First-principles data

## rock-salt InN in No. 225
DFT-PBEsol results
atomic volume: 12.5 Å^3/atom
experiment: InN (P63mc): volume = 15.39 Å³/atom (diffraction)

## LiMg₂Pt in No. 225, biaxially strained by -0.5% in the (001) plane
DFT-PBE results
atomic volume: 16.7 Å^3/atom